Simulation summary

Within DFT-r2SCAN, BaZrO3 (space group I4/mcm) is found to have a K0 of 161 GPa.

Within DFT-r2SCAN, Ba4Mn2Ta2O11F (space group P42/mmc) is found to have a K0 of 146 GPa.

CuTaO3 (space group C2/m) was studied in DFT-r2SCAN, where its K0 equals 62 GPa.

FeGaN2 (space group I-42d) was studied in DFT-r2SCAN, where its K0 equals 185 GPa.

Mn2SiO5 (space group C2/c) was studied in DFT-r2SCAN, where its K0 equals 169 GPa.

orthorhombic CrB was studied in DFT-r2SCAN, where its K0 equals 284 GPa. In experiments on it, the bulk modulus is 269 GPa (powder, X-ray diffraction under hydrostatic compression).

Within r2SCAN+rVV10, LiInI4 (space group P21/c) is found to have a K0 of 12 GPa.

Within DFT-r2SCAN, B2S3 (space group Cm) is found to have a K0 of 14 GPa.